Calculated properties

## ScNiGa2 (#63)
HSE results
average volume per atom: 15.4 A^3/atom
experiment: volume = 15.59 Å³/atom (diffraction)

## Sc2ZrO (#194)
MACE-MPA-0 (machine-learned potential) results
average volume per atom: 17.5 A^3/atom

## Cu2CdSiTe4 (#42)
r²SCAN results
average volume per atom: 28.0 A^3/atom

## Fe2Ni7 (#162)
PET-OMat-S (machine-learned potential) results
average volume per atom: 11.0 A^3/atom

## TaNb2Se3 (R32)
WC results
average volume per atom: 17.8 A^3/atom

## SrTiSn3 (#194)
SevenNet-l3i5 (machine-learned potential) results
average volume per atom: 26.5 A^3/atom

## NdNiSb2 (#129)
r²SCAN results
average volume per atom: 23.9 A^3/atom

## ThPbBr6 (P-31c)
r2SCAN+rVV10 results
average volume per atom: 35.8 A^3/atom